Calculations on Rb2SrCdCl6 (space group Fm-3m) with HSE06 hybrid DFT yield a computed minimum direct band gap of 5.618 eV. Calculations on Sr$_2$PtRh$_3$ (space group No. 166) with OFR2 yield a density of states within about 0.2 eV of the Fermi energy of 0.885 states/eV per atom. Calculations on BaBi5 (space group C2/m) with DFT (PBEsol) yield a volume of 33.3 Å^3/atom. Calculations on silver carbonate (space group No. 11) (under an applied pressure of 2.5 GPa) with r2SCAN meta-GGA yield a volume of 11.9 Å^3/atom. When Ag2CO3 (P21/m) at ambient pressure is measured, the volume is 12.57 Å³/atom (diffraction). Calculations on In$_4$Bi$_3$N (space group No. 215) with HSE06 hybrid DFT yield a computed band gap of 0.00 eV. With DFT (PBEsol), we obtain for MnIr$_2$ (space group No. 65) a wavenumber of the lowest-lying optical phonon at the Brillouin zone centre (negative if imaginary) of 105.5 cm^-1. With PBEsol+D3(BJ), we obtain for Ba$_3$SnS$_4$ (space group No. 25) (under an applied pressure of 8 GPa) a computed band gap of 0.80 eV. Calculations on MgNi$_5$ (space group No. 65) with DFT (PBEsol) yield a wavenumber of the lowest-lying optical phonon at the Brillouin zone centre (negative if imaginary) of 165.2 cm^-1. Calculations on Pb$_2$CdS$_3$ (space group No. 71) ((001) plane strained biaxially by +1.5%) with DFT (PBEsol) yield a strain energy E$_s$ of 3.703 meV atom⁻¹ and an avg. in-plane stress (+ = tension) of 1.643 GPa. Calculations on NaLi$_2$BiCl$_6$ (space group No. 146) (fixed NaLi$_2$BiBr$_6$ cell) with HSE06 hybrid DFT (remark: without LO-TO splitting) yield a maximum zone-center phonon frequency (no LO-TO splitting) of 322 cm^-1. With RPA@r2SCAN, we obtain for Ti$_2$CoN (space group No. 63) a ΔH$_f$ of -0.93 eV atom⁻¹. Calculations on SrLaAsS (space group No. 160) with RPA@r2SCAN yield a ΔH$_f$ of -2.02 eV atom⁻¹.